DFT results

With DFT (PBEsol), we obtain for SrFeCO2 (P4/mmm, #123) (biaxial ε_∥ = -1.2%, (100) plane) a net magnetic moment of 0.33 μB per atom.

With DFT (PBE), we obtain for BaMn2As2 (I4/mmm, #139) (antiferromagnetic order between adjacent (001) planes) a net magnetic moment of 0.00 μB per atom.

With LDA+U, we obtain for Cr2TeO6 (P4_2/mnm, #136) (biaxially strained by +1.5% in the (001) plane, cell otherwise fixed) (remark: not the ground state) a net magnetic moment of 0.67 μB per atom.

Calculations on TiVO4 (P-421m) (+3% biaxial strain in the (100) plane) with DFT (PBEsol) yield a net magnetic moment of 0.17 μB per atom.

With DFT (PBE), we obtain for YNiGa (Pnma, #62) a net magnetic moment of 0.00 μB per atom.

Calculations on Fe13Co3 (P4/mmm, #123) with WC yield a net magnetic moment of 2.28 μB per atom.

As measured, unstrained CrTe1.5 (alloy, P-31c) has a saturation moment per atom of 0.72 μB (5 K, magnetisation isotherm). With DFT (PBEsol), we obtain for Cr2Te3 (R-3, #148) (biaxial ε_∥ = -1%, (11-20) plane) a net magnetic moment of 1.21 μB per atom.

With WC, we obtain for Sr2RuO2S2 (I4/mmm) (+0.75% biaxial strain in the (110) plane) a net magnetic moment of 0.27 μB per atom.

With DFT (PBEsol), we obtain for MnFeCr4S8 (F-43m, #216) (under uniaxial strain of -1% in the [110] direction) (remark: not the ground state) a net magnetic moment of 1.44 μB per atom.

Calculations on Cs2MnFeS4 (Imm2, #44) (biaxial ε_∥ = -2%, (001) plane) with optB88-vdW (remark: not the ground state) yield a net magnetic moment of 0.53 μB per atom.

With DFT (PBE), we obtain for CoNi2Cu2 (R3m) (+1% biaxial strain in the (0001) plane) a net magnetic moment of 0.52 μB per atom.

Calculations on ZrFe4Al8 (I4/mmm, #139) (antiferromagnetic order between adjacent (101) planes) with DFT (PBEsol) yield a net magnetic moment of 0.00 μB per atom.

With DFT (PBEsol), we obtain for Pr2MnN2Cl2 (I4/mmm, #139) a net magnetic moment of 1.02 μB per atom.

With PBE+U, we obtain for beta-HCrO2 (Pmn2_1, #31) (remark: not the ground state) a net magnetic moment of 0.75 μB per atom.

Calculations on V7HgO12 (C2/m) with DFT (r2SCAN) yield a net magnetic moment of 0.05 μB per atom.

Calculations on EuIr2As2 (P3_221, #154) with PBE+U yield a net magnetic moment of 1.40 μB per atom.

With DFT (r2SCAN), we obtain for CaMn2Te3 (P-3m1) (remark: not the ground state) a net magnetic moment of 1.67 μB per atom.

Calculations on Na2BaV2O7 (Cmcm) with PBE+U yield a net magnetic moment of 0.00 μB per atom.

With DFT (PBE), we obtain for MgCuAl4O8 (F-43m, #216) a net magnetic moment of 0.07 μB per atom.

With DFT (PBEsol), we obtain for MnPtNi6 (P4/mmm) (-1% uniaxial strain along [110]) a net magnetic moment of 0.82 μB per atom.

Calculations on ScTi2BiO6 (R3) (on the lattice of ScAl2BiO6) with LAK yield a net magnetic moment of 0.20 μB per atom.

Measurements on NiMnSb (F-43m) find a saturation moment per atom of 1.31 μB (cubic). With DFT (PBEsol), we obtain for half-Heusler NiMnSb (F-43m, #216) a net magnetic moment of 1.33 μB per atom.

Calculations on V4AlTe8 (F-43m, #216) with optB88-vdW yield a net magnetic moment of 0.40 μB per atom.

With WC, we obtain for Nb3MoO8 (Cmmm) (-1% biaxial strain in the (100) plane) a net magnetic moment of 0.18 μB per atom.

Experimentally, Co2CrGa (Fm-3m) has a saturation moment per atom of 0.752 μB (at 4.2 or 5 K). With DFT (LDA), we obtain for Co2CrGa (Fm-3m, #225) a net magnetic moment of 0.75 μB per atom.

Calculations on Ti2VSe3Te3 (P3m1) (on the lattice of Hf2VSe3Te3) with PBE+D3(BJ) yield a net magnetic moment of 0.13 μB per atom.

With PBE+D3(BJ), we obtain for TiN (I4/mmm, #139) a net magnetic moment of 0.09 μB per atom.

With DFT (PBE), we obtain for LuNiFeO4 (R3m, #160) (biaxial ε_∥ = -2%, (0001) plane) a net magnetic moment of 0.68 μB per atom.

With PBE+U, we obtain for CaCr2Ge2O8 (P-3c1, #165) a net magnetic moment of 0.00 μB per atom.

Experiment gives Fe3Se4 (C2/m) a saturation moment per atom of 0.09857 μB (experimental value quoted from Adachi 1961). With DFT (PBE), we obtain for monoclinic Fe3Se4 (C2/m) (spins alternating (010) planes) a net magnetic moment of 0.00 μB per atom.

Calculations on Mn2NiS2Se (P3m1) with revPBE (remark: doubtful) yield a net magnetic moment of 1.28 μB per atom.

Calculations on FePtNi2 (Pmmm) (-1.2% biaxial strain in the (001) plane) with DFT (LDA) yield a net magnetic moment of 1.00 μB per atom.